Simulation summary

r2SCAN+rVV10//rev-vdW-DF2 predicts that the sublimation Zn2(C9H18NS2)4(s) → Zn2(C9H18NS2)4(g) (C9H18NS2 has SMILES CCCCN(CCCC)C(=S)[S-]) (molecular crystal, space group P21/c, 4 formula units per primitive cell, an ordered model of a disordered crystal) (remark: the same calculation in rev-vdW-DF2 missed its lab check on differences between like compounds) has a vibrationless sublimation energy Δ<sub>sub</sub>E at 0 K of 322.3 kJ mol⁻¹ and a Δ<sub>sub</sub>H at 298 K (approximated by static Δ<sub>sub</sub>E − 2RT) of 317.3 kJ mol⁻¹.
r2SCAN+rVV10 gives the reaction O-H* + Hf(MeCp)2Me(OMe) → O-Hf(MeCp)2(OMe)* + CH4 (Hf(MeCp)2Me(OMe) = methoxo(methyl)bis(methylcyclopentadienyl)hafnium) at a full inhibitor layer of butanethiol (bound by BuSH + OH* → C4H9S* + H2O; 3.3 per nm²), less one molecule per cell, on amorphous HfO<sub>2</sub> with 6.7×10¹⁴ OH/cm² (supercell area of 1.19 nm²) (remark: not checked against measurements; one patch of a glass that a learned potential made) an E<sub>TS</sub> − E(separated reactants) of -0.38 eV, a transition-state energy relative to the adsorbed state of 0.53 eV, an increase in TS energy caused by the inhibitor, relative to the uninhibited surface, each at its best site of 0.25 eV, an energy change of reaction from isolated reactants to adsorbed products of -2.51 eV and a reaction energy from the separated reactants to the separated products of -2.41 eV.
HSE06 on r2SCAN geometries predicts that an O atom (bonded to 2 Ga and 1 Zn; 3.99 Å from the defect) at interstitial H (charge +1; as a hydroxyl; nearest metals Zn at 2.4 Å, Zn at 2.5 Å, Ga at 2.6 Å, In at 2.8 Å and Zn at 2.8 Å) in non-crystalline InGaZnO<sub>4</sub> formed by cooling at 270 kelvin per picosecond (remark: such values missed their lab check; a learned potential made the glass; includes a lasting rearrangement of the glass) has a ¹⁷O quadrupole coupling constant (C_Q) of 5.48 MHz.
r2SCAN+rVV10 gives one Sb atom on free-standing monolayer 1H-MoS2 with O in place of one S of the upper face (where it lands from above) (remark: this method missed its lab check) an out-of-plane position relative to the sheet centre plane of 3.98 angstrom.
RPBE//rev-vdW-DF2 predicts that the reaction Ru(CH2CHCHCH2)(PhEt)* → Ru(CH2CHCCH2)(PhEt)* + H* on Ru(10-15) (PhEt: ethylbenzene) (remark: this method puts whole depositions too far uphill) has a ΔE of reaction with adsorbates at infinite separation of -1.02 eV.
PBE0-D3(BJ)//ωB97X-D3(BJ) predicts that an intermediate of the gas-phase ligand exchange Ni(CH2CHCH2)Cp + AlH(CH3)2 → NiHCp + Al(CH2CHCH2)(CH3)2 (singlet, with both the old and the new bonds) (remark: not checked against measurements) has an enthalpy change from the free reactants at 298 K of -89.3 kJ mol⁻¹.
DFT-LDA gives a 3-layer stack of H-MoTe2 in AbA BcB CbC stacking (bottom-up stacking notation, uppercase anions) (remark: not checked against measurements) an a (fixed at the monolayer value) of 3.465 angstrom, an electrostatic potential difference (vacuum above minus vacuum below) of -69.9 mV and an out-of-plane 2D polarization (positive upward) of -0.619 pC/m.
G0W0 from r2SCAN + r2SCAN relaxation energies gives substitutional Bi on the Zr site in monoclinic ZrO<sub>2</sub> (remark: spin-orbit coupling matters here, and is left out; the host's gap may be too narrow; not converged with the cell's size; not checked against measurements) a trap level E<sub>t</sub> − E<sub>v</sub> (-1/+1) of 1.90 eV.
a collision-limit estimate on CCSD(T)//PBE0-D3(BJ) gives the gas-phase reaction IrCp(chd) → Ir(chd) + Cp (chd: 1,3-cyclohexadiene) (remark: not checked against measurements) an upper limit of log10 k∞ (k∞ in s⁻¹) at 200 °C of -36.9, an upper limit of log10 k∞ (k∞ in s⁻¹) at 300 °C of -26.8 and an upper limit of log10 k∞ (k∞ in s⁻¹) at 400 °C of -19.7.
r2SCAN-D4//ωB97X-D3(BJ) gives gaseous Mn(MeCp) (name: (methylcyclopentadienyl)manganese) a vertical ionisation energy (VIE) of 6.94 eV and an adiabatic ionization potential of 6.74 eV.
r2SCAN+rVV10 predicts that tetrakis(ethylmethylamido)hafnium adsorbed on dehydrated surface of amorphous SiO<sub>2</sub> bearing strained, exposed Si centers and 1.4 free OH groups per square nanometer (supercell area of 1.45 nm²) (remark: one patch of a glass that a learned potential made; the slab has a lower form) has a supercell dipole moment change due to adsorption, positive when the positive end points to the vacuum of 1.30 e Å, a vibrational zero-point term in the adsorption energy of 0.24 eV and a harmonic adsorption entropy at 250 °C and 1 bar of -309 J/(mol K).
HSE gives a single H trapped at an O vacancy in amorphous In–Zn–O with an In:Zn cation ratio of 1:1 (average for 4 sites, each surrounded by 3 In and 1 Zn, Fermi energy at the conduction band edge, chemical potentials set by ½O<sub>2</sub> and ½H<sub>2</sub>) (remark: a learned potential made the glass; not checked against measurements) an E<sub>f</sub> (q = +1) of 2.70 eV.
r²SCAN gives hexagonal BaGe<sub>3</sub> in P6<sub>3</sub>/mmc a lattice constant a of 6.872 angstrom and a c of 5.084 angstrom. Measurements on BaGe3 (P63/mmc) find a = 6.829, c = 5.03 Å (293 K, powder XRD).
harmonic transition-state theory on r2SCAN+rVV10//rev-vdW-DF2 gives the elementary step CH<sub>3</sub>NCH* + * → CH<sub>3</sub>N* + CH* on Co(0001) (remark: the same calculation in rev-vdW-DF2 missed its lab check on barriers; the barrier may be too low, as DFT didn't follow the whole path) a log10(k<sub>1</sub>/s⁻¹), forward step, T = 200 °C of 2.3, a log10(k<sub>1</sub>/s⁻¹), forward step, T = 300 °C of 4.2, a log10(k<sub>1</sub>/s⁻¹), forward step, T = 400 °C of 5.6 and a log10 of the site-normalized backward rate constant in s⁻¹ at unit coverages, 300 °C of 3.5.
GGA-PBEsol predicts that Cr at an interstitial site in cubic CoSi<sub>2</sub> in Fm-3m (remark: not checked against measurements) has a ΔE<sub>f</sub> relative to the most stable Cr site (Co-rich limit set by E<sub>f</sub> = 0 for a native defect) of 0.00 eV, a ΔE<sub>f</sub> relative to the most stable Cr site (Si-rich limit set by E<sub>f</sub> = 0 for a native defect) of 0.00 eV and a defect formation energy relative to the lowest-energy Cr site, with chemical potentials halfway between their extremes of 0.00 eV.
r²SCAN gives Sn on Si's site in β-Si3N4 in P63/m (net spin 0 μB at charge 0 and 1 μB at charge -1) (remark: one charge is never the lowest (negative U); the carrier changes its orbital on the way; from an extrapolated curve; such barriers missed their lab check, and real ones can be far lower) a classical e⁻ capture barrier (CCD curve crossing, q<sub>initial</sub> = 0) of 0.16 eV, an electron capture barrier from Marcus theory (initial charge state 0) of 0.17 eV and a ΔE<sub>b</sub> for h⁺ capture (Marcus), initial charge state -1 of 1.33 eV.
rev-vdW-DF2 gives the reaction Al(C2H5)2(Cp)* → Al(C2H5)(Cp)* + C2H5* on Al/Sc-terminated Al3Sc(111) (remark: this method missed its lab check) an activation barrier relative to the adsorbed reactant of 0.44 eV and an apparent activation energy relative to the gas-phase reactant of -1.15 eV.
r2SCAN+rVV10 predicts that wurtzite AlN with Zn on 12.5% of the cation sites and compensating vacancies on 4.17% of the N sites (stress-free, one quasi-random Al42Zn6N46 cell, single domain) has an e33 (clamped-ion) of -0.41 C/m², an internal-strain contribution to the piezoelectric constant e33 of 1.86 C/m² and a frozen-ion elastic constant C33 of 435 GPa.
HSE gives substitutional Al on the Zr site in monoclinic ordered Hf<sub>0.5</sub>Zr<sub>0.5</sub>O<sub>2</sub> in Pc (polar orthorhombic phase, Hf and Zr in alternate (001) planes, charge +1, spin 1, about C1 symmetry, nucleus: O with 1 Al at 2.03 Å and 2 Hf at 2.17 to 2.32 Å, with the most spin, mean of 2 alike) (remark: a lower, rearranged state exists) a spin-up minus spin-down p occupation in the atom's PAW sphere of 0.665 electrons.
ωB97M-V//ωB97X-D3(BJ) predicts that gaseous MoCp2(OH)⁺ (cation of: bis(cyclopentadienyl)(hydroxo)molybdenum) has a spin multiplicity of the ground state of 1.
r²SCAN gives an H atom (neighbours Ga at 1.70 Å (which has 3 O), In at 2.39 Å (5 O); nearest O at 2.66 and 2.84 Å) at an O vacancy holding one H (charge +1; as H on metal; the missing O was bonded to 2 In, 1 Ga and 1 Zn; nearest metals Ga at 2.0 Å, In at 2.3 Å, In at 2.5 Å, Zn at 2.5 Å and In at 3.4 Å) in a-In–Ga–Zn–O with cation ratio In:Ga:Zn = 5:1:3 (remark: such values missed their lab check, which had only other elements; a learned potential made the glass) a ²H quadrupole coupling constant C_Q of 0.044 MHz and an electric-field-gradient (EFG) asymmetry η of 0.22.
r²SCAN predicts that an O atom (bonded to 2 Ga and 2 Zn; 2.92 Å from the defect) at an O vacancy holding two H (charge +2; as one H on metal and a hydroxyl; the missing O was bonded to 1 In, 1 Ga and 2 Zn; nearest metals Ga at 1.7 Å, Zn at 2.1 Å, Zn at 2.3 Å, In at 2.8 Å and Ga at 3.5 Å) in a-In–Ga–Zn–O with cation ratio In:Ga:Zn = 1:3:2 (remark: not checked against measurements; a learned potential made the glass; without the cell's charged background, about 0.2 eV higher per unit of positive charge; with the core hole its sign may differ) has a ΔE<sub>B</sub>(O 1s, initial state) with respect to the pristine-film O average of 0.98 eV and an initial-state contribution to the O 1s binding energy shift, referenced to the same atom with no defect present of 0.04 eV.
r2SCAN+rVV10 gives an F atom (in F4Mo; bonded to Mo; one of 2 alike) of reacted MoF6 (split into F4Mo (on Si and Ti) and 2 × F (on Ti)) on bare C54-TiSi2(001) (coverage 0.64 per nm²) (remark: the thin slab distorts; the surface is metastable, as it has a lower form; other products may be lower) an interatomic distance between bonded F and Mo atoms of 1.89 angstrom and a height h above the top non-H atom of the adsorbate-free slab of 2.6 angstrom.
vdW-DF2 predicts that Hf(NMe2)4 adsorbed on Mo(110), with half a layer of O in threefold hollows (2×1) (coverage 0.89 per nm², intact) (remark: not checked against measurements; partly dissociated, with a bond stretched by over 18%; at best metastable, as a reacted form is lower in r2SCAN+rVV10) has an adsorbate binding energy E<sub>b</sub> (more negative = stronger binding) of -2.11 eV.
HSE gives interstitial Zn in gamma-InSe in R3m (remark: a further charge may be stable; a lower state may be missing; this method missed its lab check) a highest stable defect charge state of 2 e and a lowest stable net charge of 0.00 e.
optB88-vdW//r2SCAN+rVV10 gives the reaction N-H* + PCl3 → N-PCl2* + HCl on a-Si<sub>2</sub>N<sub>2</sub>O with NH<sub>2</sub>, OH and NH surface densities of 1.7, 3.4 and 3.4 nm⁻² (supercell area of 1.18 nm²) (remark: not checked against measurements; its edge-sharing tetrahedra may be unusually reactive; one patch of a glass that a learned potential made; the slab has a lower form) a reaction energy from the separated reactants to the separated products of -0.23 eV.
r2SCAN molecular dynamics predicts that one impact of a neutral 25 eV Ar atom on monolayer of MoS2 (incident along the normal, on a line that passes 1.44 Å from S at the top and 1.89 Å from S at the top, slab at 0 K, depths below the host's highest atom, negative above it) (remark: one trajectory, not a mean) has a projectile depth position (t = 1.2 fs) of -3.42 angstrom, a projectile depth position (t = 7.1 fs) of -2.77 angstrom, a projectile depth position (t = 13.1 fs) of -2.12 angstrom, a projectile depth position (t = 19.2 fs) of -1.48 angstrom, a projectile depth position (t = 26.3 fs) of -0.84 angstrom and a projectile depth position (t = 38.3 fs) of -0.12 angstrom.
RPBE//r2SCAN+rVV10 gives the etch step (*Ge)(*GeH)(*Si)SiH + Cl2(g) → (*Ge)(*Si)SiHCl + *GeHCl (Cl2 breaking the Si-Ge dimer bond) on Si<sub>0.5</sub>Ge<sub>0.5</sub>(100)-(2×1), with one H on each dimer atom (site with one Si atom initially bonded to one H (1.49 Å), one Si (2.36 Å) and two Ge (2.40, 2.45 Å), 1.22 nm² surface cell) (remark: not checked against measurements; one random arrangement of the alloy) an adsorption energy before reaction (negative if bound) of 0.10 eV and a reaction energy with the separated reactants as the zero of energy of -2.41 eV.
r2SCAN-D4//PBE0-D3(BJ) gives the gas-phase reaction Zr(NEtMe)4 → Zr(NEtMe)3 + NEtMe (remark: not checked against measurements) a BDE at 298 K of 342.8 kJ mol⁻¹.
rev-vdW-DF2 predicts that CH<sub>2</sub>CHCHCH<sub>2</sub> on Al-terminated θ-CuAl<sub>2</sub>(001) (remark: this method missed its lab check) has an adsorption energy ΔE<sub>ads</sub> (exothermic negative) of -1.81 eV and a reaction energy of formation from gaseous CH<sub>4</sub> and gaseous H<sub>2</sub> of 2.96 eV.
CCSD(T)//PBE0-D3(BJ) gives the gas-phase reaction CH2CHCHCCCH2 → CH2CHCCCCH + H2 (remark: not checked against measurements) a Δ<sub>r</sub>H(298 K) of 137.6 kJ mol⁻¹.
HSE gives substitutional P on the Al site in corundum (Al<sub>2</sub>O<sub>3</sub>) (total spin moment of 1 μB in the -1 charge state and 0 μB in the -2 charge state) (remark: such energies were too low in their lab check) a vertical transition energy for radiative electron capture, initial charge state -1 of 0.30 eV, an optical ionization energy (vertical) for electron detrapping from charge -2 of 3.82 eV, an E<sub>em</sub> for hole capture at q = -2 (vertical, if radiative) of 4.30 eV and a vertical optical ionization energy, hole to the valence band, initial charge state -1 of 7.81 eV.